DFT results

We ran hybrid DFT (HSE06) on a (100)-oriented surface of TcKRb2O4 in #82 (6.3 Å thin film) and found that its computed band gap is 1.98 eV.
We ran hybrid DFT (HSE06) on the (100) surface of LaAuO3 in P21/m (11.4 Å film) and found that its computed band gap is 3.32 eV.
We ran TM on Pb3SnLa4O4 in #107 and found that its computed band gap is 0.00 eV.
We ran hybrid DFT (HSE06) on the (11-20) surface of LaZnAsN in P63mc (8.0 Å film) and found that its computed band gap is 0.00 eV.
When In6AsP5 in #157 is calculated with DFT-LDA, the computed band gap is 0.36 eV.
We ran HSEsol on a film, in (100) orientation, of Zn4Pt2Ba (ca. 8 Å thick, in the ordered crystal's own setting) and found that its computed band gap is 0.00 eV.
When Al5AgSe8 in #111 is calculated with hybrid DFT (HSE06), the computed band gap is 2.09 eV.
We ran PBEsol+SOC on a (10-10)-oriented surface of CoRu3 in #194 (9.1 Å thin film) and found that its computed band gap is 0.00 eV.
We ran hybrid DFT (HSE06) on the (10-10) surface of Mg3La3AuIn2 in P-62m (19.9 Å film) and found that its computed band gap is 0.00 eV.
When a (101)-oriented surface of Mo6W in #139 (9.3 Å thin film) is calculated with DFT (PBEsol), the computed band gap is 0.00 eV.
When Mg12Zn2InGa3 in P-6 is calculated with DFT-LDA, the computed band gap is 0.00 eV.
We ran hybrid DFT (HSE06) on Pb2Ag3CuTe6 in #1 and found that its computed band gap is 0.00 eV.
When ZnAg2GeSe4 in #42 is calculated with hybrid DFT (HSE06), the computed band gap is 0.84 eV.
When the (110) surface of VPt4Pd2 in C2/m (3.5 Å film) is calculated with hybrid DFT (HSE06), the computed band gap is 0.00 eV.
When Ga2AgAu4La in #166 is calculated with DFT (r2SCAN), the computed band gap is 0.00 eV.
We ran hybrid DFT (HSE06) on HfTiAs in I4/mmm and found that its computed band gap is 0.00 eV.
We ran EV93 on Ga2AsBi in #122 and found that its computed band gap is 0.00 eV.
We ran DFT (r2SCAN) on CuPd2Hf in #123 and found that its computed band gap is 0.00 eV.
When InGaB4As6 in Cm is calculated with r2SCAN0, the computed band gap is 1.72 eV.
We ran HISS on the (001) surface of Co2Pt4Ni3 in C2/m (12.8 Å film) and found that its computed band gap is 0.00 eV.
We ran HISS on Zn2CdPbSe4 in #82 and found that its computed band gap is 1.82 eV.
When Cd3Zn5S2Se4Te2 in #8 is calculated with B3LYP, the computed band gap is 1.66 eV.
We ran rev-vdW-DF2 on YAsS4 in #2 and found that its computed band gap is 1.11 eV.
We ran hybrid DFT (HSE06) on a (100)-oriented surface of Ir2Nb2Mg in #127 (15.3 Å thin film) and found that its computed band gap is 0.00 eV.
When a (100)-oriented surface of Cu2USi2 in #139 (3.9 Å thin film) is calculated with DFT (r2SCAN) (remark: doubtful: the cell isn't fully relaxed), the computed band gap is 0.00 eV. Experimentally, bulk Cu2USi2 (I4/mmm) has a band gap of 0 eV (a metal, no gap).
When a (11-20)-oriented surface of IrKS2 in #166 (7.4 Å thin film) is calculated with HSEsol, the computed band gap is 1.37 eV.
We ran DFT-LDA on the (110) surface of Y3Co2Zn in P4/mmm (9.4 Å film) and found that its computed band gap is 0.00 eV.
We ran DFT (r2SCAN) on Bi2S2Se in #71 and found that its computed band gap is 1.05 eV.
When ZnCuRhHf in #22 is calculated with DFT (PBEsol), the computed band gap is 0.00 eV.
When a (001)-oriented surface of TaHfGe in #129 (14.8 Å thin film) is calculated with DFT (r2SCAN), the computed band gap is 0.00 eV.
We ran hybrid DFT (HSE06) on a 2D sheet of ReWS4 in #59 (1L) and found that its computed band gap is 0.00 eV.
We ran hybrid DFT (HSE06) on the (11-20) surface of CsLaSTe in R3m (8.9 Å film) and found that its computed band gap is 2.73 eV.